formula	symmetry	method	Ce(III) luminescence Stokes shift (est.) [eV]	est. emission FWHM per band (Ce³⁺ doublet, 300 K) [meV]
lanthanum fluorosulfide	P63/mmc	an estimate of Ce³⁺'s light (PBEsol ΔSCF and a learned potential's force constants)	0.22	186